formula; space group; case; theory; remark; result; experiment
CuAlAsI; R3m; -; PBE+D2; -; "density of states within about 0.2 eV of the Fermi level 0.355 states/eV per atom; mean Fermi velocity 7.244 10⁵ m/s"; -
Zr3Si2O10; C2/m; -; r2SCAN; -; volume 12 Å³/atom; -
NaLiGe2; C2; -; PET-OMAD-S (machine-learned potential); -; lowest optical phonon at the zone centre (negative if imaginary) 35.77 cm⁻¹; -
In3GaSb3As; Amm2; -; PBEsol; doubtful; density of states within about 0.2 eV of the Fermi level 0.078 states/eV per atom; -
tetragonal TiBaO₃; -; under biaxial strain of +2% in the (110) plane, other dimensions fixed; PBEsol; -; "mean distance to the nearest neighbour 2.096 Å; shortest distance from Ba to its first shell of neighbours 2.807 Å; longest distance from Ba to its first shell of neighbours 2.949 Å"; -
SnBi₂CaO₆; R3̄; under biaxial strain of +1.5% in the (0001) plane, other dimensions fixed; PBE; doubtful; hole mass (harmonic mean over directions) 3.367 m_e; -
CaCdMg₂O₄; Cm; -; PW91; -; mean electron mass 0.33 m_e; -
CrCuS₂; R3̄m; -; r2SCAN; -; largest spin moment on one atom 2.986 μB; CrCuS2 (R3m): ordered moment 2.37 μB (for Cr, by neutron diffraction)